compound & symmetry & case & theory & remark & result & expt. \\
\hline
DyNi4P12 & Im-3 & - & DFT-PBE & - & a 7.902 Å & - \\
layered hexagonal NSc & - & - & DFT-PBEsol & - & bulk elastic modulus 171 GPa & NSc (Fm-3m): bulk modulus = 221 GPa (powder, synchrotron XRD in a diamond anvil cell to 53.9 GPa) \\
sodium indium oxide (NaInO2) & R-3m, #166 & +0.8% biaxial strain in the (0001) plane & DFT-PBE & - & perpendicular strain ε⊥ along the (0001) normal -0.452 % & - \\
GaSeTeTl & Fmmm, #69 & - & DFT-PBE & - & formation energy from the elements -0.46 eV/atom & - \\
barium strontium titanium oxide (Ba2SrTi3O9) & Cmmm, #65 & +2% biaxial strain in the (001) plane & rigid-ion Morse (force field) & - & energy relative to the unstrained structure 6.505 meV per atom; half-trace of the in-plane stress tensor (compression negative) 4.040 GPa & - \\
chromium vanadium oxide (CrVO4) & Pmn21, #31 & on the lattice of CrNbO4 & DFT-PBEsol & - & electronic DOS in a window of about ±0.4 eV centered on the Fermi energy 0.482 states/eV per atom; highest spin moment of any atom 1.900 Bohr magnetons & unstrained CrVO4 (CrVO4 type, Cmcm): ordered moment = 2.1 μB (for Cr, neutron diffraction) \\
scandium indium gallium oxide (ScInGa2O6) & R3, #146 & - & DFT-PBEsol & - & calculated direct gap Eg,dir 3.029 eV & - \\
GeSiTi & Fdd2, #43 & +0.5% uniaxial strain along [010] & DFT-PBEsol & - & longest Si bond length in the first coordination shell 2.812 Å; mean lateral strain ε_lat -0.080 % & - \\
Co6Ga2HfNbTa2 & P3m1, #156 & - & DFT (r2SCAN) & doubtful: it includes the strain energy of another functional's geometry & formation energy from the elements -0.21 eV/atom & - \\
intermetallic FeCo2Pt & Cm, #8 & +1.5% uniaxial strain along [001] & SevenNet-l3i5 (machine-learned potential) & - & mean atomic volume 12.4 A^3/atom & - \\
lead manganese fluoride (PbMnF4) & I41/a, #88 & - & PBE+U & - & calculated lowest unoccupied minus highest occupied band energy on the Brillouin-zone sampling grid (can exceed the band gap, 0 if smaller than 0.1 eV) 4.30 eV & - \\
Sn3GeSi2N8 & Imm2 & -2.4% biaxial strain in the (010) plane & DFT-PBEsol & - & mean atomic volume 10.6 A^3/atom & - \\